Simulation summary

MgCd2HgSe4 (I-42m), -2.4% biaxial strain in the (001) plane by PBEsol → strain energy per atom 4.350 meV atom⁻¹, mean in-plane stress σ∥ (positive = tensile) -1.063 GPa
SnGe₂SiS₈ (P4̄), on the lattice of SnGe2SiSe8 by PBEsol (remark: without LO-TO splitting) → top zone-centre optical mode 501 cm⁻¹
CaMg₂N₂O₈ (P3̄) by optPBE-vdW → effective mass of electrons 0.55 m₀
SnHg₃STe₃ (Pmm2) by HSE06 → theoretical band gap 0.00 eV
Al₃As₂Sb (Imm2) by PET-MAD-S 1.6 (machine-learned potential) → lowest zone-center optical phonon frequency (negative if imaginary) 77.52 cm⁻¹, κl,avg (300 K) 37.71 W/mK, lattice thermal conductivity (κxx + κyy + κzz)/3 at 300 K with one isotope per element 38.34 W/mK
La₃NOS₂ (C2/m), +1.5% shear strain between [100] and [010] by PBEsol → strain energy per atom 0.648 meV atom⁻¹, shear stress τ 0.629 GPa
AlB₃P₂As₂ (Cmm2) by HSE06 → mean atomic volume 14.8 Å3/atom
BeZn4S4Te (R3m) by PET-MAD-S 1.6 (machine-learned potential) → lowest zone-center optical phonon frequency (negative if imaginary) 40.28 cm⁻¹
ScSb₃SeTe₅ (R3m) by PBEsol (remark: doubtful: it includes the strain energy of another functional's geometry) → enthalpy of formation -0.44 eV atom⁻¹
In₃AlSb₂As₂ (R3m) by r2SCAN → enthalpy of formation -0.30 eV atom⁻¹
BiCuSeO (P4/nmm) by r2SCAN → lowest zone-center optical phonon frequency (negative if imaginary) 39.87 cm⁻¹
B2 RuAl (Pm-3m) by PBEsol → bulk modulus 221 GPa; vs experiment: bulk modulus 208 GPa
CsLaS2 (R3m) by r2SCAN → total (electronic + ionic) dielectric constant 12.2
AgSO₄ (P1̄), +3% biaxial strain in the (010) plane by PET-OMAD-S (machine-learned potential) (remark: without LO-TO splitting) → top zone-centre optical mode 1074 cm⁻¹; vs experiment: unstrained AgSO4 (beta, monoclinic CuSO4-related, P21/c): highest zone-centre phonon 1184 cm⁻¹ (powder, Raman spectroscopy)
wurtzite InP, -4.5% biaxial strain in the (10-10) plane by PBEsol → mean atomic volume 24.0 Å3/atom; vs experiment: unstrained InP (F-43m): volume 25.03 Å³/atom (diffraction)
MgCd₃SeTe₃ (Pmm2), -1% uniaxial strain along [010] by PBEsol → strain energy per atom 0.408 meV atom⁻¹, tension-positive uniaxial stress -0.407 GPa
1T-NiTe2 (P-3m1) by r²SCAN+rVV10 (remark: without LO-TO splitting) → top zone-centre optical mode 227 cm⁻¹
Zr₄VCr₃Ge₄ (C2/m) by SevenNet-0 (machine-learned potential) → enthalpy of formation -0.59 eV atom⁻¹
MoN (P6₃/mmc), +0.5% uniaxial strain along [0001] by MACE-MPA-0 (machine-learned potential) → mean atomic volume 10.0 Å3/atom; vs experiment: unstrained MoN (P63mc): volume 10.01 Å³/atom (diffraction)
Al2Te3 (I41md) by LDA → enthalpy of formation -0.41 eV atom⁻¹; vs experiment: Al2Te3 (phase not stated): formation enthalpy -78 kcal/mol (298 K, combustion microbomb calorimetry)
Pb₂MgSnSe₄ (P2/m), +2.25% uniaxial strain along [010], other dimensions held by HISS → theoretical band gap 0.32 eV
Cr₆O (P3̄1m) by PBEsol → mean atomic volume 10.6 Å3/atom
Li₂CdGeSe₄ (I4̄2m) by PBEsol → lowest zone-center optical phonon frequency (negative if imaginary) -97.66 cm⁻¹
Co₂Al₃ (P3̄m1) by r2SCAN (remark: without LO-TO splitting) → top zone-centre optical mode 394 cm⁻¹